Simulation summary

Ba$_2$LaNbO$_6$ (C2/m), -2.4% biaxial strain in the (010) plane
functional: r2SCAN
calculated VBM–CBM gap: 3.61 eV

rock-salt silver monochloride (Fm$\bar{3}$m)
functional: PBE+D3(BJ)
calculated VBM–CBM gap: 0.88 eV
lab value: band gap = 3.25 eV

NiFe$_9$ (P$\bar{6}$m2)
functional: r2SCAN
calculated VBM–CBM gap: 0.00 eV

SrBa$_2$F$_6$ (P$\bar{3}$m1), +2.25% shear strain between [0001] and [11-20]
functional: rev-vdW-DF2
calculated VBM–CBM gap: 6.52 eV

InAl$_2$P$_3$ (P3m1), at 4 GPa
functional: PBE
calculated VBM–CBM gap: 1.19 eV

hafnium(IV) selenide (Pa$\bar{3}$)
functional: HSE06
remark: doubtful: the step to a band edge, which was taken from another method's bands, may not hold here
calculated VBM–CBM gap: 0.63 eV
lab value: HfSe2 (P-3m1): band gap = 1.1 eV

KLaTi$_2$O$_6$ (Amm2), on the lattice of KLaHf2O6
functional: PBE
calculated VBM–CBM gap: 2.35 eV

CsRbClI (P4mm)
functional: GW (G0W0 from LDA)
calculated VBM–CBM gap: 6.36 eV

theta-aluminum(III) oxide, -4.5% biaxial strain in the (001) plane
functional: HSE06@PBE
calculated VBM–CBM gap: 6.92 eV
lab value: unstrained Al2O3 (θ, C2/m): band gap = 7.4 eV

SiGeO4 (Cmmm)
functional: GW (G0W0 from LDA)
calculated VBM–CBM gap: 5.04 eV

ordered Ge$_{0.5}$Si$_{2.5}$N$_4$ (R$\bar{3}$m), at 9 GPa
functional: AM05
calculated VBM–CBM gap: 2.49 eV

Sc$_{2}$BiTiO$_{6}$ (R32, rhombohedral), in the unit cell of TiYSc$_{2}$O$_{6}$
functional: PBE
calculated VBM–CBM gap: 0.00 eV